Simulation summary

* Ba2 O8 Si3 [P21, monoclinic]: r2SCAN (remark: without LO-TO splitting) top zone-centre optical mode 1164 cm^-1
* Cd4SnTe5 [R-3m]: r²SCAN+SOC calculated bandgap 0.00 eV
* vanadium sulfide V5S8 [C2/m, monoclinic], +1.5% biaxial strain in the (100) plane, other dimensions held: PBEsol net magnetic moment μ 0.12 μB per atom
* As3 B2 In2 Sb1 [Fmm2, orthorhombic], at 1 GPa: HSE06 N(E) within ~0.2 eV of EF 0.010 states/eV per atom
* Ba2 O4 Si1 [P21/m, monoclinic]: PBEsol volume 17.6 A^3/atom [experiment: Ba2 O4 Si1 (Pnma): volume = 15.84 Å³/atom (diffraction)]
* tungsten cobalt nickel germanide WCoNi2Ge2 [P4mm, tetragonal], on the lattice of WPdNi2Ge2: HISS N(E) within ~0.2 eV of EF 0.230 states/eV per atom, spin polarization near EF -53.43 %, largest on-site spin moment 2.354 μB
* stannite MgCu2SnS4: PET-OMAD-S (machine-learned potential) formation enthalpy -0.63 eV per atom
* tantalum sulfide TaS [I41md, tetragonal]: r2SCAN calculated bandgap 0.00 eV
* Ti5Rh3 [Im-3m]: PET-OMat-S (machine-learned potential) (remark: without LO-TO splitting) top zone-centre optical mode 267 cm^-1
* Ni-Au-Cu-Sn compound Ni3Au2CuSn2 [Pm, monoclinic]: r2SCAN formation enthalpy 0.03 eV per atom
* tantalum molybdenum telluride TaMo2Te6 [P-6m2, hexagonal]: HSE06 calculated bandgap 0.00 eV
* S6 Si5 [C2/m, monoclinic]: r2SCAN volume 18.1 A^3/atom